DFT results

1. FeIr2PdTi2Zn2 (space group #115): hybrid DFT (HSE06) density of states within about 0.2 eV of the Fermi level 0.124 states/eV per atom, shear modulus (Hill average) 102.2 GPa, Young's modulus (Hill average) 264.5 GPa, elastic constant C11 365.2 GPa, elastic constant C12 106.9 GPa, elastic constant C13 171.8 GPa
2. LaOScSe2 (space group #129): MACE-MPA-0 (machine-learned potential) bulk modulus 73 GPa
3. S3Sb4Se2 (space group #15): r2SCAN+D3(BJ) (remark: doubtful) extinction coefficient at 589 nm 1.170
4. MgPbSeTe (space group #10): DFT (r2SCAN) volume 27.9 Å³/atom
5. NbCoAl (space group P-62m): SevenNet-l3i5 (machine-learned potential) (remark: doubtful: it relaxed to a cell whose proportions differ from the given one's by over 8%) bulk modulus 191 GPa
6. AgIr3Ni (space group #8): DFT (r2SCAN) energy of formation 0.23 eV/atom
7. Fe2S3 (space group C2/m): DFT (PBEsol) density of states within about 0.2 eV of the Fermi level 0.862 states/eV per atom, spin polarisation near the Fermi level -39.77 %, largest spin moment on one atom 2.679 μB
8. Ag2MgTi4Zn (space group #166): r2SCAN+D3(BJ) energy of formation 0.06 eV/atom
9. C6H8B2O4 (space group #2): HSE06+D3 volume 8.9 Å³/atom; vs experiment: volume = 9.30 Å³/atom (293 K, diffraction)
10. NbO6Pb2Y (space group #12), +2.4% biaxial strain in the (001) plane: DFT-LDA calculated smallest direct gap 2.045 eV
11. Cd3Cl3Sb (space group #6): DFT (PBEsol) volume 32.8 Å³/atom
12. Al2Au2Ga (space group #36): DFT (PBEsol) calculated band gap 0.00 eV
13. Cl6K2NaY (space group #148), -3% biaxial strain in the (0001) plane: DFT (PBEsol) volume 27.7 Å³/atom
14. In4Sn3 (space group #166): MS1 density of states within about 0.2 eV of the Fermi level 0.533 states/eV per atom
15. SiZr2 (space group #139): r2SCAN+D3(BJ) energy of formation -0.77 eV/atom; vs experiment: SiZr2 (I4/mcm): formation enthalpy = -49.8 kcal/mol (298 K)
16. AlCu2Ti (space group #194), +1.5% biaxial strain in the (0001) plane: hybrid DFT (HSE06) density of states within about 0.2 eV of the Fermi level 0.248 states/eV per atom